{"compound": "TaNbS2Se2", "space_group": "P3m1", "method": "r2SCAN+D3(BJ)", "density of states N(E) averaged over approximately E_F ± 0.2 eV [states/eV per atom]": 0.835}
{"compound": "MgZn3S4", "space_group": "P3m1", "system": "on the lattice of MgCd3S4", "method": "r2SCAN meta-GGA", "remark": "without LO-TO splitting", "ω_max(Γ) [cm⁻¹]": 310}
{"compound": "InGa2P2As", "space_group": "I-4m2", "system": "at 0.5 GPa", "method": "PET-MAD-S 1.6 (machine-learned potential)", "minimum optical phonon frequency ω_min at the Γ point (imaginary modes negative) [cm⁻¹]": 73.41, "average κ_L at room temperature [W/(m·K)]": 31.50, "phonon thermal conductivity perpendicular to the c-axis at room temperature [W/(m·K)]": 34.34, "average lattice thermal conductivity of the isotopically pure crystal at room temperature [W/(m·K)]": 32.12}
{"compound": "Pb2SnSTe2", "space_group": "Imm2", "method": "DFT (PBEsol)", "remark": "doubtful: it relaxed to a cell whose proportions differ from the given one's by over 8%", "volume per atom [Å^3/atom]": 30}
{"compound": "SrCaRh4Sn4", "space_group": "Cmmm", "method": "r2SCAN meta-GGA", "volume per atom [Å^3/atom]": 22}
{"compound": "RuRh2In", "space_group": "Fm-3m", "method": "DFT-LDA", "total magnetic moment per atom [μB per atom]": 0.6}
{"compound": "Ti2RuSi2", "space_group": "Immm", "method": "HSE06 hybrid DFT", "bulk modulus B_0 [GPa]": 194}
{"compound": "Rh3NiAl4", "space_group": "P4/mmm", "method": "PBEsol+DMFT", "largest long-lived d-shell local moment in the paramagnetic state [Bohr magnetons]": 0.081, "largest instantaneous d-shell magnetic moment [Bohr magnetons]": 1.117, "ratio of the quasiparticle effective mass to the band mass": 1.140}
{"compound": "Be5STe4", "space_group": "R3m", "system": "-1% biaxial strain in the (10-10) plane", "method": "HSE06 hybrid DFT", "minimum optical phonon frequency ω_min at the Γ point (imaginary modes negative) [cm⁻¹]": 50.82}
{"compound": "Sr4ZrPb3O12", "space_group": "P-1", "system": "-0.8% biaxial strain in the (010) plane", "method": "CHGNet 0.3.0 (machine-learned potential)", "strain energy [meV per atom]": 0.893, "mean in-plane normal stress in the tension-positive convention [GPa]": -1.208}
{"compound": "InAl2As2Bi", "space_group": "Pm", "system": "on the lattice of InAl2As2Sb", "method": "PBEsol+D3", "calculated bandgap energy [eV]": 0.0}
{"compound": "Mg3AuN", "space_group": "Pm-3m", "method": "PET-OMAD-S (machine-learned potential)", "bulk modulus B_0 [GPa]": 86}
{"compound": "TaV4W", "space_group": "F-43m", "method": "HSE06 hybrid DFT", "volume per atom [Å^3/atom]": 14}
{"compound": "TiRu2AgAl2", "space_group": "Cmmm", "method": "r2SCAN meta-GGA", "volume per atom [Å^3/atom]": 14}
{"compound": "Na4AuCl3", "space_group": "Pm-3m", "method": "EV93", "one-third of the trace of the high-frequency dielectric tensor": 2.861, "mean long-wavelength refractive index": 1.691, "n_e − n_o": 0.000}
{"compound": "Ir2CuAl", "space_group": "Fm-3m", "method": "RPA@r2SCAN", "heat of formation [eV/atom]": -0.4}
{"compound": "monoclinic CaGe2O5", "method": "HSE06 hybrid DFT", "heat of formation [eV/atom]": -2.1}
{"compound": "CsRbLi2Zn2O4", "space_group": "C222", "method": "r2SCAN meta-GGA", "remark": "without LO-TO splitting", "ω_max(Γ) [cm⁻¹]": 562}
{"compound": "SrZnAs", "space_group": "C2/m", "method": "HSE06 hybrid DFT", "remark": "without LO-TO splitting", "ω_max(Γ) [cm⁻¹]": 192}
{"compound": "TaNi2Si2", "space_group": "I4/mmm", "method": "HSE12s", "minimum optical phonon frequency ω_min at the Γ point (imaginary modes negative) [cm⁻¹]": 137.1}
{"compound": "Sn4S3Se", "space_group": "I4/mmm", "experiment": "SnS0.75Se0.25 (alloy, orthorhombic, Pnma): smallest direct gap = 1.2 eV (film, UV-Vis transmission)", "method": "DFT (PBEsol)", "calculated bandgap energy [eV]": 0.0}
{"compound": "NbTi3Sb2P2", "space_group": "P3m1", "system": "+3% uniaxial strain along [0001]", "method": "DFT (PBEsol)", "density of states N(E) averaged over approximately E_F ± 0.2 eV [states/eV per atom]": 0.443, "strain energy [meV per atom]": 6.425, "uniaxial tensile stress (negative in compression) [GPa]": 3.823}
{"compound": "CdHgSe2", "space_group": "I-42d", "method": "r2SCAN meta-GGA", "remark": "doubtful: two programs disagree under PBEsol", "orientation-averaged linear thermal expansion coefficient α_L(300 K) [10⁻⁶/K]": 2.702}
{"compound": "Ta7Ir", "space_group": "Pm-3", "method": "PET-MAD-S 1.6 (machine-learned potential)", "bulk modulus B_0 [GPa]": 173}